Calculated properties

When orthorhombic Ni-Ta-Nb-Mo compound NiTaNbMo3 (Cmm2) (keeping the TiTaNbMo3 lattice) is calculated with DFT (PBEsol), the average DOS within approximately ±0.2 eV of the Fermi level is 0.810 states/eV per atom. When monoclinic iron chromium selenide FeCr2Se4 (C2/m) (under biaxial strain of -1.5% in the (010) plane) is calculated with DFT (r2SCAN), the V/N is 15.7 Å³/atom. We ran MACE-MPA-0 (machine-learned potential) on GeSi3O8 (P312) (P312 order with 50% unlike pairs) and found that its relative energy E_rel (reference: P3 ordering) is -0.317 meV atom⁻¹. When monoclinic hafnium titanium iridium silicide HfTi2IrSi4 (Pm) (under biaxial strain of +1.2% in the (001) plane) is calculated with DFT (PBE), the average DOS within approximately ±0.2 eV of the Fermi level is 0.503 states/eV per atom, the E(ε) − E(0) is 2.775 meV atom⁻¹ and the avg. in-plane stress (+ = tension) is 2.502 GPa. When hexagonal BN (P-6m2) is calculated with GFN1-xTB (tight binding), the arithmetic mean of the Voigt and Reuss shear moduli is 78.62 GPa, the VRH Young's modulus is 195.0 GPa, the elastic tensor component C11 is 837.4 GPa, the elastic tensor component C12 is 238.7 GPa and the elastic tensor component C13 is 0.90 GPa. Experimentally, BN (cubic, F-43m) has a shear modulus of 409 GPa (isotropic average). Experimentally, BN (hexagonal, P63/mmc) has a Young's modulus of 33.9 GPa (ceramic, 296 K, hot-pressed, anisotropic, perpendicular direction). When Cd8S4Se3Te (Pm) is calculated with DFT (PBE), the shortest center-to-vertex distance in the Cd coordination polyhedron is 2.552 angstrom and the longest Cd–neighbour distance in the first coordination sphere is 2.831 angstrom. When monoclinic scandium copper indium oxide ScCu2InO4 (C2/m) (uniaxial ε_[001] = +1.5%, ε_⊥ = 0) is calculated with DFT (PBEsol), the E(ε) − E(0) is 1.416 meV atom⁻¹ and the tension-positive uniaxial stress is 2.657 GPa. We ran PET-OMAD-S (machine-learned potential) on tetragonal HgGaSeTe (P4/mmm) and found that its elastic tensor component C44 is 19.28 GPa, its isotropic Poisson ratio (VRH) is 0.341, its polycrystalline longitudinal sound velocity is 3.425 km/s, its polycrystalline transverse sound velocity is 1.683 km/s and its Debye temperature derived from elastic moduli is 195.3 K. When In2GeSiO7 (Cm) is calculated with DFT (r2SCAN), the a-axis length is 6.657 angstrom, the b-axis length is 8.730 angstrom, the length of lattice vector c is 4.829 angstrom, the density is 5.362 g cm⁻³, the average nearest-neighbor distance is 1.754 angstrom and the lattice angle β of the conventional cell is 102.5 deg. We ran DFT (PBE) on Pd3GaBiS2 (R-3m) (-3% biaxial strain in the (10-10) plane) and found that its average DOS within approximately ±0.2 eV of the Fermi level is 0.425 states/eV per atom, its E(ε) − E(0) is 10.97 meV atom⁻¹ and its avg. in-plane stress (+ = tension) is -2.983 GPa. When trigonal Ag-Al compound Ag2Al3 (P-3m1) is calculated with PET-OMat-S (machine-learned potential), the enthalpy of formation is 0.02 eV per atom. When a 2D form of In2SeS (-1.2% equibiaxial in-plane strain) is calculated with HSE06@PBE (remark: doubtful), the ionization energy is 6.83 eV. When orthorhombic rubidium cobalt selenide Rb2CoSe2 (Ibam) is calculated with DFT (PBEsol) (remark: not the ground state), the density is 4.295 g cm⁻³, the average nearest-neighbor distance is 2.778 angstrom, the a-axis length is 7.139 angstrom, the b-axis length is 13.53 angstrom, the length of lattice vector c is 6.207 angstrom and the average of the 10 shortest interatomic distances from the Rb site is 3.567 angstrom. When orthorhombic Pt-Cu compound Pt3Cu (Pmmm) is calculated with AM05, the enthalpy of formation is -0.05 eV per atom. We ran DFT (PBEsol) on rhombohedral Sn2Ge3Se3Te2 (R3m) (uniaxially strained by +2.4% along [010]) and found that its length of lattice vector c is 51.14 angstrom, its density is 6.142 g cm⁻³, its average nearest-neighbor distance is 2.799 angstrom, its shortest center-to-vertex distance in the Sn coordination polyhedron is 2.832 angstrom, its longest Sn–neighbour distance in the first coordination sphere is 3.125 angstrom and its mean ε_trans is -0.749 %. We ran MS2 on CaLi2 (I4/mmm) and found that its V/N is 27.3 Å³/atom. When CaLi2 (Fd-3m) is measured, the volume is 28.94 Å³/atom (diffraction).